DFT results

| Crystal | Space group | Theory | Formation enthalpy [eV/atom] | measured |
|---|---|---|---|---|
| ZnC2O4 | P21/c | r2SCAN+rVV10 | -1.37 | formation enthalpy -984.7 kJ/mol (powder) |
| Y₂O₂(C₂O₄) | C2/m | DFT (r2SCAN) | -2.60 | - |
| Li₅NbSi₂O₉·H₂O | P1 | DFT (r2SCAN) | -2.39 | - |
| NbSe2Br2 | C2/m | r2SCAN+rVV10 | -0.90 | - |
| Ba₃Pd₂ | R3̄m | DFT (r2SCAN) | -0.46 | - |
| Ca₂Pd₂Pt₂As₃ | I4̄m2 | DFT (r2SCAN) | -0.91 | - |
| Li3LaI6 | C2/m | r2SCAN+rVV10 | -1.49 | - |
| RaBaN₂H₂ | P2₁/m | DFT (r2SCAN) | -0.66 | - |
| VSiN₃ | Cc | DFT (r2SCAN) | -0.88 | - |
| BiP | Cmc2₁ | DFT (r2SCAN) | 0.12 | - |
| RbGeClF3 | Cm | DFT (r2SCAN) | -2.45 | - |
| BeB₂N₂ | P3m1 | DFT (r2SCAN) | -0.66 | - |
| YRhGa₂ | Cmcm | r2SCAN+rVV10 | -0.86 | - |
| Ca₃In₂N₄ | Pnnm | DFT (r2SCAN) | -0.65 | - |
| TiTaO4 | Cmmm | r2SCAN+rVV10 | -3.17 | - |
| Li₄MgGa | P6/mmm | DFT (r2SCAN) | -0.18 | - |
| MgTl₂ | I4/mmm | DFT (r2SCAN) | 0.01 | - |
| CaCl2 | R-3m | r2SCAN+rVV10 | -2.78 | CaCl2 (Pnnm): formation enthalpy -190 kcal/mol |
| Nb₂Se | C2/m | DFT (r2SCAN) | -0.62 | - |
| CsCu2Si | R-3m | DFT (r2SCAN) | -0.06 | - |
| RaSrSi | Pnma | LAK | -0.30 | - |
| LiCuAl6 | Fm-3m | DFT (r2SCAN) | -0.04 | - |
| Na₂PtH₃ | P4₂/mmc | DFT-PBEsol | -0.34 | - |
| Ti2TcPt | Fm-3m | DFT (r2SCAN) | -0.81 | - |